At the r2SCAN+rVV10 level, TlBrO3 (R3m) shows an atomic volume of 17.0 Å^3/atom. At the r2SCAN+rVV10 level, Cs₂MgI₃Br (Immm, orthorhombic) shows an atomic volume of 42.0 Å^3/atom. At the r2SCAN+D3 level, Mg(OH)₂·H₂O (C2, monoclinic) shows an atomic volume of 7.7 Å^3/atom. At the r2SCAN level, Er₂ZrS₅ (Pnma, orthorhombic) shows an atomic volume of 20.0 Å^3/atom. According to PBE, Lu₄Nb₂O₁₁ (P2, monoclinic) has an atomic volume of 13.0 Å^3/atom. According to r2SCAN, LuSbO4 (C2/c) has an atomic volume of 12.0 Å^3/atom. According to r2SCAN, Li₂MgGe (P4/mmm, tetragonal) has an atomic volume of 16.6 Å^3/atom. According to PBE0, Ba₂CaWO₆ (Fm3̄m, cubic) has an atomic volume of 14.8 Å^3/atom. In experiments on Ba2CaWO6 (I4/m), the volume is 14.76 Å³/atom (diffraction). According to r2SCAN, Lu₂Co₃Si₅ (C2/c, monoclinic) has an atomic volume of 14.1 Å^3/atom. According to r2SCAN, PbHfF₆ (R3̄m, rhombohedral) has an atomic volume of 14.3 Å^3/atom. At the r2SCAN+rVV10 level, KNaAs₂Te₂O₁₂ (P2, monoclinic) shows an atomic volume of 13.4 Å^3/atom. According to r2SCAN+rVV10, Lu₄I₅Cl₇ (C2, monoclinic) has an atomic volume of 44.3 Å^3/atom. At the r2SCAN level, Na₃Sc₃Te₂Se₄ (R3m, rhombohedral) shows an atomic volume of 25.0 Å^3/atom. At the PBE level, Na₅I₄Cl (Cmc2₁, orthorhombic) shows an atomic volume of 34.0 Å^3/atom. At the HSE06 level, MgF₂ (I4/m, tetragonal) shows an atomic volume of 13.6 Å^3/atom. Measurements on MgF2 (P42/mnm) find a volume of 10.87 Å³/atom (diffraction). According to r2SCAN+rVV10, CuZn₂GaSe₄ (P4̄2c, tetragonal) has an atomic volume of 21.9 Å^3/atom.